First-principles data

According to WC, V₂Pt₆B (Fm-3m) (remark: doubtful: it includes the strain energy of another functional's geometry) has a formation enthalpy of -0.3 eV atom⁻¹.
At the r²SCAN level, In4Al2N3P3 (P3m1) shows a formation enthalpy of -0.3 eV atom⁻¹.
At the SCAN level, Fe₂AsI (R3m) (remark: doubtful: it includes the strain energy of another functional's geometry) shows a formation enthalpy of 0.1 eV atom⁻¹.
According to r²SCAN, InGaAlTe₃ (Cm) (remark: doubtful: it includes the strain energy of another functional's geometry) has a formation enthalpy of -0.5 eV atom⁻¹.
According to HSE06+D3(BJ), monoclinic indium monoselenide (C2/m) (remark: doubtful: it includes the strain energy of another functional's geometry) has a formation enthalpy of -0.6 eV atom⁻¹. Measurements on InSe (phase not stated) find a formation enthalpy of -28 kcal/mol (298 K).
According to HSE06, Co₅Ni₃Fe₂ (Amm2) (remark: doubtful: it includes the strain energy of another functional's geometry) has a formation enthalpy of 0.0 eV atom⁻¹.
At the r²SCAN level, Tl3MnCl5 (I4/mcm) shows a formation enthalpy of -1.3 eV atom⁻¹.
At the mBEEF level, MgSc₂HfO (P4/mmm) shows a formation enthalpy of -1.2 eV atom⁻¹.
According to HSE06, Hg₂Zn₃SSe₄ (R3m) has a formation enthalpy of -0.6 eV atom⁻¹.
At the SevenNet-l3i5 (machine-learned potential) level, L12 TiCo₃ (Pm-3m) shows a formation enthalpy of -0.3 eV atom⁻¹.
According to r²SCAN, AgHSe (Cc) (remark: doubtful: it relaxed to a cell whose proportions differ from the given one's by over 8%) has a formation enthalpy of -0.1 eV atom⁻¹.
At the GGA-PBEsol level, Y₄SbTe₃S (Cm) shows a formation enthalpy of -1.5 eV atom⁻¹.
At the MACE-MPA-0 (machine-learned potential) level, InAl2C (R-3m) shows a formation enthalpy of 0.0 eV atom⁻¹.
According to LDA, Fe₂Co₂In (R-3m) has a formation enthalpy of 0.1 eV atom⁻¹.
At the MACE-MPA-0 (machine-learned potential) level, Hf₇AlC₂N₂ (Pmm2) shows a formation enthalpy of -0.9 eV atom⁻¹.
At the MACE-MPA-0 (machine-learned potential) level, Mn₃FeCo₂Ni₆ (Pmm2) shows a formation enthalpy of -0.1 eV atom⁻¹.
At the r2SCAN+rVV10 level, Ta₃Ti₃Ir₂ (R32) shows a formation enthalpy of -0.6 eV atom⁻¹.
According to HSE06, Ca₃Zn₃Hg (Imm2) has a formation enthalpy of -0.3 eV atom⁻¹.
According to MACE-MPA-0 (machine-learned potential), PbGeSi₃ (C2/m) has a formation enthalpy of 0.2 eV atom⁻¹.
According to HSE06, AuCu2Ag (I-4m2) has a formation enthalpy of 0.0 eV atom⁻¹.
At the RPA@r2SCAN level, GaSF (Amm2) shows a formation enthalpy of -1.5 eV atom⁻¹.
According to HSE06, MnGaB (Cmmm) has a formation enthalpy of 0.2 eV atom⁻¹.
At the r2SCAN+rVV10 level, MgGa₂GeO₆ (R-3) (remark: doubtful: it includes the strain energy of another functional's geometry) shows a formation enthalpy of -2.2 eV atom⁻¹.
At the HSE06+D3(BJ) level, C₇H₃F₂P (P2₁/m) (remark: doubtful: the cell isn't fully relaxed) shows a formation enthalpy of -0.1 eV atom⁻¹.
According to PET-OMat-S (machine-learned potential), Zr₂HgAl (P4/mmm) has a formation enthalpy of -0.3 eV atom⁻¹.
At the GGA-PBEsol level, MgGe₂ (R-3m) shows a formation enthalpy of -0.1 eV atom⁻¹.
According to GGA-PBEsol, PdAu5Ag4 (Cmmm) has a formation enthalpy of -0.1 eV atom⁻¹.
According to HSE06, Hf₆MoSi (Pm-3) has a formation enthalpy of 0.0 eV atom⁻¹.
According to rVV10, C5H12O4 (I-4) has a formation enthalpy of -0.5 eV atom⁻¹. In experiments on it, the formation enthalpy is -920.5 kJ/mol (combustion calorimetry).
According to SCAN, NbIr (Pmma) has a formation enthalpy of -0.7 eV atom⁻¹.
According to r²SCAN, ZrTi5AlSb2 (Amm2) has a formation enthalpy of -0.5 eV atom⁻¹.
According to r²SCAN, IrNi₆Au (P4/mmm) has a formation enthalpy of 0.0 eV atom⁻¹.